Calculated properties

* VSnS4, isolated sheet, -2% biaxial strain in its plane: DFT-r2SCAN magnetic moment 0.16 μB/atom
* Hf2VS6 (C2/m), +2.4% biaxial strain in the (010) plane: PBE+D3(BJ) calculated band gap 0.00 eV
* MgTiO3 (P4mm): vdW-DF cell volume per atom 13.2 A^3/atom [lab value: MgTiO3 (R-3): volume 10.26 Å³/atom (diffraction)]
* CoMo2 (Fmmm): vdW-DF-cx (remark: without LO-TO splitting) highest optical phonon frequency at Γ 267 cm^-1
* Sc2TaNbO8 (P2), -2.25% uniaxial strain along [001], other dimensions held: r2SCANh calculated smallest direct gap 5.193 eV
* SbInSe2Te (R3m): DFT (LDA) (remark: doubtful: it includes the strain energy of another functional's geometry) formation enthalpy -0.27 eV/atom
* In2PAs (P-4m2): PBE+D3(BJ) (remark: doubtful: the gap is so narrow that the bands may be crossed or inverted) calculated band gap 0.10 eV
* Mg6ZnSe7 (R-3m): mBJ hole effective mass (harmonic mean over directions) 0.729 m_0
* Al3GaN4 (Pm-3m), at 8 GPa: DFT-PBEsol lowest optical phonon frequency at Γ (imaginary shown as negative) 233.6 cm^-1
* Mo3WSe8 (Imm2), +3.6% biaxial strain in the (010) plane: PBE+D3(BJ) average electron effective mass 0.70 m_0
* TaNbO4 (P-421m), +2.25% shear strain between [001] and [100]: DFT-PBE electronic density of states near the Fermi level (within about 0.4 eV) 0.457 states/eV per atom, E_strained − E_unstrained 1.792 meV/atom, shear stress 2.108 GPa
* OsFe2Pt (P4/mmm): DFT-PBEsol cell volume per atom 12.9 A^3/atom
* Pb5STe4 (I4/mmm), +2% biaxial strain in the (001) plane, other dimensions held: DFT-PBEsol average electron effective mass 0.17 m_0
* ScGaN2 (R-3m): DFT-PBEsol lattice parameter a 3.105 Å, lattice parameter c 14.75 Å, calculated density 5.771 g/cm³, mean distance to the closest neighbouring atom 2.162 Å, shortest interatomic distance involving Ga 2.149 Å
* CoGeCrO4 (Pnma): PBE+U maximum site-projected spin moment 3.720 Bohr magnetons
* Sr2ZrRuO6 (P4/mmm): DFT-r2SCAN (remark: not the ground state) electronic density of states near the Fermi level (within about 0.2 eV) 0.202 states/eV per atom, spin polarization ratio near the Fermi energy -87.04 %, maximum site-projected spin moment 1.563 Bohr magnetons
* Pt10PbSnSi2 (Pmmm), +1.8% shear strain between [100] and [010]: DFT-PBE calculated band gap 0.00 eV
* Y2MnAsO7 (Imma): PBE+U maximum site-projected spin moment 3.900 Bohr magnetons
* Na4SeSO8 (F222): r2SCAN+D3(BJ) cell volume per atom 12.9 A^3/atom
* NiFe (C2/m), +1.5% biaxial strain in the (100) plane, other dimensions held: DFT-PBE magnetic moment 1.65 μB/atom [lab value: unstrained Fe0.5Ni0.5 (alloy, Fm-3m): saturation moment per atom 1.65 μB (magnetisation)]
* PdNi7 (Pmmm), +0.75% biaxial strain in the (001) plane: DFT-PBE magnetic moment 0.60 μB/atom
* orthorhombic NaTaO3 (Pnma): HSE06@PBE calculated smallest direct gap 4.399 eV [lab value: band gap 4.0 eV (perovskite, powder, solid-state synthesis at 850 °C)]
* SbSBr, isolated sheet: rev-vdW-DF2 calculated smallest direct gap 0.911 eV
* Sc3BSn (Pm-3m), +1% uniaxial strain along [111]: PET-OMat-S (machine-learned potential) lowest optical phonon frequency at Γ (imaginary shown as negative) 123.6 cm^-1
* SnSi11 (P3m1), -2.25% biaxial strain in the (0001) plane, other dimensions held: PET-OMat-S (machine-learned potential) E_strained − E_unstrained 14.05 meV/atom, average in-plane stress (tensile positive) -4.934 GPa
* A15 Cr3Ge: DFT-PBEsol calculated density 8.177 g/cm³, mean distance to the closest neighbouring atom 2.331 Å, lattice parameter a 4.528 Å, mean distance d_avg of the 12 nearest atoms from the Ge site 2.531 Å [lab value: density 7.28 g/cm³ (cubic), a = 4.614 Å (β-W type)]
* InAl2As2P (P3m1): DFT-PBEsol cell volume per atom 23.7 A^3/atom
* SrAl2ZrO6 (P4/mmm), on the lattice of BaAl2ZrO6: HSE06@PBE calculated band gap 3.53 eV
* α-Sn (Fd-3m): GFN1-xTB (tight binding) modulus of rigidity (Hill average) 17.67 GPa, Young's modulus (Voigt–Reuss–Hill average) 48.17 GPa, elastic tensor component C11 74.51 GPa, elastic tensor component C12 50.81 GPa, elastic tensor component C44 23.09 GPa, Poisson's ratio (Hill) 0.363 [lab value: C11 69 GPa (inelastic neutron scattering), C12 33 GPa (inelastic neutron scattering data), C44 36.2 GPa (gray tin, 300 K); Sn (I41/amd): shear modulus 18 GPa, Poisson's ratio 0.33 (293 K, annealed); Sn (β, I41/amd): Young's modulus 50 GPa (298 K)]
* Ag2Cu2SeTe (P4mm): DFT-r2SCAN formation enthalpy -0.06 eV/atom
* TiZrCN (R3m): DFT-r2SCAN electronic density of states near the Fermi level (within about 0.2 eV) 0.294 states/eV per atom, average band velocity magnitude at EF 6.815 10⁵ m/s
* HfW2Mo3C6 (P3m1): DFT-r2SCAN calculated density 11.66 g/cm³, mean distance to the closest neighbouring atom 2.196 Å, lattice parameter a 2.952 Å, lattice parameter c 17.10 Å, mean distance d_avg of the 6 nearest atoms from the Hf site 2.322 Å